Magnéli phase Ti$_{4}$O$_{7}$ by BEEF-vdW => volume 10.9 Å³/atom; vs experiment: volume 10.56 Å³/atom (diffraction)
Fe$_{2}$As (No. 129) by HSE06+D3 => volume 13.7 Å³/atom; vs experiment: volume 13.10 Å³/atom (diffraction)
cotunnite (PbCl2) (Pnma) by PET-OMat (a learned potential that was trained on PBE), at its own relaxed structure and not DFT's => volume 28.2 Å³/atom; vs experiment: volume 25.91 Å³/atom (diffraction)
Th$_{3}$Si$_{2}$ (No. 127) by LAK => volume 26.7 Å³/atom; vs experiment: volume 25.50 Å³/atom (diffraction)
strontianite (SrCO$_{3}$) by r²SCAN0 => volume 12.8 Å³/atom; vs experiment: volume 12.95 Å³/atom (diffraction)
K$_{2}$CuGa$_{3}$Se$_{6}$ (No. 15) by r²SCAN+D4 => volume 25.9 Å³/atom; vs experiment: volume 26.18 Å³/atom (293 K, diffraction)
half-Heusler ErPdSb by OFR2 => volume 22.6 Å³/atom
CaSi2B2O8 (Pnma) by DFT-r2SCAN => volume 10.5 Å³/atom; vs experiment: volume 10.45 Å³/atom (298 K, diffraction)
half-Heusler DyNiSb by BLYP => volume 22.6 Å³/atom; vs experiment: volume 20.92 Å³/atom (diffraction)
Rb2CO3 (P21/c) by PET-OMATPES (a learned potential that was trained on r²SCAN), at its own relaxed structure and not DFT's => volume 17.9 Å³/atom; vs experiment: volume 17.97 Å³/atom (diffraction)
cubic perovskite RbCoF$_{3}$ by DFT-PBE => volume 14.6 Å³/atom
β-FeSO$_{4}$ by revPBE => volume 12.9 Å³/atom; vs experiment: volume 11.81 Å³/atom (293 K, diffraction)
Cs2AgInCl6 double perovskite by r²SCAN+D3 => volume 28.5 Å³/atom; vs experiment: volume 28.68 Å³/atom (213 K, diffraction)
ThOS (No. 129) by vdW-DF3-opt2 => volume 17.6 Å³/atom; vs experiment: volume 17.62 Å³/atom (100 K, diffraction)
YAH (YAlO$_{3}$) by DFT (LDA) => volume 11.4 Å³/atom; vs experiment: volume 12.34 Å³/atom (diffraction)
rock-salt KH by DFT-r2SCAN => volume 22.6 Å³/atom; vs experiment: volume 23.15 Å³/atom (diffraction)
Rh2Si (Pnma) by revPBE+D3 => volume 12.8 Å³/atom
BaY2CuO5 (Pnma) by DFT (LDA) => volume 13.0 Å³/atom; vs experiment: volume 13.66 Å³/atom (diffraction)
YNiAl (P-62m) by PBE+D3 => volume 17.6 Å³/atom
covellite CuS by r²SCAN0 => volume 16.9 Å³/atom; vs experiment: volume 17.01 Å³/atom (diffraction)
LaOs2 (P63/mmc) by BLYP => volume 20.4 Å³/atom; vs experiment: LaOs2 (Fd-3m): volume 19.29 Å³/atom (diffraction)
Tl$_{2}$Hg$_{3}$Se$_{4}$ (No. 15) by HSEsol => volume 27.6 Å³/atom; vs experiment: volume 27.26 Å³/atom (293 K, diffraction)
Sr$_{3}$Cu$_{2}$Sc$_{2}$O$_{5}$S$_{2}$ (No. 139) by LAK => volume 15.8 Å³/atom; vs experiment: volume 15.42 Å³/atom (diffraction)
melilite-type Sr$_{2}$CdGe$_{2}$OS$_{6}$ by r²SCAN+D3 => volume 23.8 Å³/atom